Computed values

We ran r2SCAN meta-GGA on Cd3Hg3Se2Te4 (C222) and found that its volume is 33.2 Å3/atom. We ran PET-OMAD-S (machine-learned potential) on Ba2Rh (P-3m1) and found that its volume is 42.8 Å3/atom. When ordered Si0.5Sn0.25Ge0.25 (Cc, #9) is calculated with r2SCAN meta-GGA, the volume is 24.0 Å3/atom. When CoSi2 (I4/mcm, #140) is calculated with DFT-LDA, the volume is 11.7 Å3/atom. In experiments on CoSi2 (Fm-3m), the volume is 12.87 Å³/atom (diffraction). We ran SOGGA on RbVOCl4 (C2, #5) and found that its volume is 24.8 Å3/atom. We ran Tersoff (force field) on ordered Si0.5Ge0.5 (P-3m1, #164) and found that its volume is 21.3 Å3/atom. When Ir5CuAl4 (P4/mmm, #123) is calculated with PET-OMat-S (machine-learned potential), the volume is 13.6 Å3/atom. We ran optB88-vdW on CdI2-type SiS2 (P-3m1, #164) (+0.75% uniaxial strain parallel to [11-20]) and found that its volume is 18.9 Å3/atom. Measurements on unstrained SiS2 (I-42d) find a volume of 21.34 Å³/atom (diffraction).